Computed values

A sheet of 2H-WSSe (1-layer) was studied in PET-OMAD-S+D3(BJ) (machine-learned potential), where its energy of cleavage equals 0.94 J/m². Neutral P on the Sn site in ZnSnAsP [Cc, monoclinic] (32-atom cell, chemical potentials of the pure elements) was studied in r2SCAN+D3(BJ)-ATM (remark: doubtful: it includes the strain energy of another functional's geometry), where its E_form equals 1.65 eV. Sb2Cl3I3 [P31m] was studied in revPBE+D3(BJ), where its electron effective mass equals 0.52 m0. ordered Al0.4In0.4Ga0.2P [Pm, monoclinic] was studied in GGA-PBE, where its lattice parameter a equals 6.959 angstrom, its b-axis lattice constant equals 4.017 angstrom and its cell parameter along the c axis equals 16.58 angstrom. Within AM05, Ba incorporated on the Th sublattice in ThCN [C2/m, monoclinic] (1-in-8 replacement) (remark: doubtful: the moment doesn't fit the electron count, so bands are partly filled on this k-mesh) is found to have a cell spin magnetic moment of 1.529 Bohr magnetons and a largest local magnetic moment (spin contribution) of 0.136 Bohr magnetons. Ga3NAs2 [P3m1, trigonal] was studied in PBEsol+D3(BJ), where its average DOS within approximately ±0.2 eV of the Fermi level equals 0.096 states/eV per atom. Within GGA-PBE, the (001) surface of PtGe2 [Pnnm] (7.3 Å film) (remark: doubtful: it includes the strain energy of another functional's geometry) is found to have a surface energy γ of 0.99 J/m². Mg substituting for Na (11-fold site) in hexagonal Na3Sb [P63/mmc] (1 in 18) was studied in HSE03, where its computed largest energy gap near the Fermi level equals 0.677 eV and its computed E_gap (HOMO-LUMO) equals 0.000 eV. As measured, Na3Sb (hexagonal, P63/mmc) has a band gap of 1.1 eV (n-type photocathode). I incorporated on the Te sublattice in BiSbSe2Te [R3m, rhombohedral] (1-in-7 replacement) was studied in PET-OMat-S+D3(BJ) (machine-learned potential), where its substitution energy equals -0.32 eV. Within PBE+D3(BJ), WSnS4 [Pmma, orthorhombic] is found to have a lattice parameter a of 11.15 angstrom, a b-axis lattice constant of 3.347 angstrom, a cell parameter along the c axis of 6.408 angstrom, a density of 5.981 g/cm3, an avg. NN distance rNN of 2.442 angstrom and a mean nearest-neighbour (NN) distance of tin for a coordination number of 6 of 2.700 angstrom. The (0001) facet of In [P63/mmc, hexagonal] (t_film = 5.5 Å) was studied in GGA-PBEsol, where its average DOS within approximately ±0.2 eV of the Fermi level equals 0.732 states/eV per atom. A sheet of HfTeS2 [P21/m] (1 layer) was studied in RPBE, where its vacuum work function equals 4.48 eV. Within LDA (VWN), CrBr3 [R-3, rhombohedral] is found to have a magnetization M of 0.75 μB/atom. When it is measured, the saturation moment per atom is 0.75 μB (extrapolated to 0 K). A neutral missing Mn atom in MnVO4 [Cmmm, orthorhombic] (supercell size: 24 atoms) was studied in LDA, where its average DOS within approximately ±0.4 eV of the Fermi level equals 0.274 states/eV per atom, its spin polarization near EF equals 44.73 %, its cell spin magnetic moment equals 8.989 Bohr magnetons and its largest local magnetic moment (spin contribution) equals 2.545 Bohr magnetons. Within GGA-PBEsol, a neutral Ta-on-Si antisite (site 3 of 4) in TiTaSi4 [Amm2] (30-atom cell) is found to have an average nearest-neighbor outward relaxation at the defect site of 0.075 angstrom and a maximum host-atom displacement Δr_max of 0.208 angstrom. Within HSE06@PBE, Ba2HfO4 [I4/mmm, tetragonal] is found to have a computed band gap of 4.98 eV. Within HSE06@PBE, the (100) facet of rutile GeO2 (t_film = 8.9 Å) is found to have an electron affinity of 5.87 eV. Within r2SCAN+D3(BJ)-ATM, P substituting for Se in SnSSe [P-3m1] (under -0.8% of biaxial strain in the (0001) plane (on the ordered crystal's own axes), 1 in 8) (remark: doubtful: the moment doesn't fit the electron count, so bands are partly filled on this k-mesh) is found to have a cell spin magnetic moment of 0.778 Bohr magnetons and a largest local magnetic moment (spin contribution) of 0.247 Bohr magnetons. Within GGA-PBEsol, Fe2Ni2Tl2TeS3 [C2] (remark: not the ground state) is found to have a heat of formation of -0.33 eV/atom. A neutral Si interstitial in GeSi5N8 [Pm] (28-atom cell, from the pure elements) was studied in PBE+D3(BJ) (remark: doubtful: it includes the strain energy of another functional's geometry), where its E_form equals 4.72 eV. The (110) surface of zinc-blende GaP [F-43m] (7.7 Å film) was studied in PBE+D4, where its electron affinity equals 4.16 eV. As measured, the (110) surface of GaP (F-43m) has an electron affinity of 3.74 eV ((110) face, photoemission ionisation energy less the band gap). Within PBE+D3(BJ), Bi incorporated on the vanadium sublattice in WVS4 [P-6m2, hexagonal] (1-in-4 replacement) is found to have a lattice parameter a of 3.227 angstrom, a cell parameter along the c axis of 11.90 angstrom, an average of the 6 shortest interatomic distances from the doping site of 2.621 angstrom and a ΔV_atom/V_atom of 5.743 %. A sheet of ScAgP2S6 [P-31c] (1 layer) was studied in r2SCAN+D3(BJ) (remark: doubtful), where its electron effective mass equals 6.36 m0. Ga incorporated on the Li sublattice (next to 4 Li, 1 Na and 3 Sc) in NaLi6Sc [R-3m, rhombohedral] (1-in-24 replacement) was studied in GGA-PBEsol, where its substitution energy equals -1.58 eV.